Formula	Symmetry	System	Method	Remark	Calculated bandgap energy [eV]	measured
Nb$_{20}$Al$_4$Sn$_{12}$O	#189	spin-paired calculation	DFT (r2SCAN)	-	0.00	-
BaH2	P63/mmc	-	hybrid DFT (HSE06)	-	2.67	-
Rb$_2$CdO$_2$	#60	-	hybrid DFT (HSE06)	-	2.68	-
K$_2$PdCl$_4$	#123	-	hybrid DFT (HSE06)	-	3.09	optical gap 1.83 eV (single crystal, 8 K, optical absorption)
AlHF$_2$	#15	-	hybrid DFT (HSE06)	-	7.34	-
CdGa$_2$Se$_2$S$_2$	#5	-	HSE06+D3	-	2.85	CdGa2Se2S2 (phase not stated): band gap 2.67 eV (300 K, direct, absorption)
MgCdTe$_2$	#160	-	DFT (r2SCAN)	-	1.84	-
chalcopyrite-type BeSiP$_2$	-	-	hybrid DFT (HSE06)	-	1.85	-
Er2TeS2	Immm	-	hybrid DFT (HSE06)	4f levels left out	2.45	-
InSnF$_3$	#62	-	optB86b-vdW	-	1.19	-
HfZr$_2$Ir$_3$Sb$_3$	#44	-	hybrid DFT (HSE06)	-	2.11	-
LaTeF	#194	-	hybrid DFT (HSE06)	-	1.65	-
ThZrAs	#139	-	r²SCAN+rVV10	-	0.00	-
Zn2TeSe	R3m	-	hybrid DFT (HSE06)	-	1.55	ZnSe0.5Te0.5 (alloy, F-43m): band gap 2.12 eV
GaSbO$_4$	#109	-	hybrid DFT (HSE06)	-	2.91	-
NbMo4B2As	I4/mcm	-	r²SCAN+rVV10	-	0.00	-
InGaS$_3$	#9	-	DFT (r2SCAN)	-	2.48	InGaS3 (P61): band gap 2.73 eV (imaging spectroscopic ellipsometry)
BaCaSb	I4/mmm	-	r²SCAN+rVV10	-	0.00	-
SrCa$_4$O$_5$	#87	-	evGW0	-	6.63	-
ThOSe	#129	-	hybrid DFT (HSE06)	-	1.58	band gap 1.65 eV (single crystal, single-crystal optical absorption)
Ca(OH)$_2$	#164	-	hybrid DFT (HSE06)	-	6.13	-
CaGeCl$_4$	#13	-	vdW-DF-cx	-	3.24	-
HgIn$_2$Se$_4$	#121	-	hybrid DFT (HSE06)	-	1.37	HgIn2Se4 (I-4): band gap 1.45 eV
Cs$_3$MgCl$_5$	#140	-	DD-RSH-CAM with spin-orbit coupling	-	8.23	-
InSnAsO$_6$	#149	-	hybrid DFT (HSE06)	-	3.17	-
LiB	P63/mmc	-	DFT-PBE	-	0.00	-
Hg$_3$TeO$_6$	#206	-	hybrid DFT (HSE06)	-	2.54	-
Al$_2$BAs$_2$O$_8$(AsO$_4$)	#5	-	GW (G0W0@r²SCAN)	-	7.77	-
TlBi$_2$O$_2$Cl$_5$	#20	-	HSE06+D3	-	2.85	-
Sr$_2$Mn$_2$O$_5$	#55	-	r²SCANh	-	2.69	-
Mn$_{18}$Al$_{24}$Pb$_5$	#123	-	DFT (r2SCAN)	-	0.00	-
Nb$_4$VSn$_2$Si	#140	-	DFT-PBEsol	-	0.00	-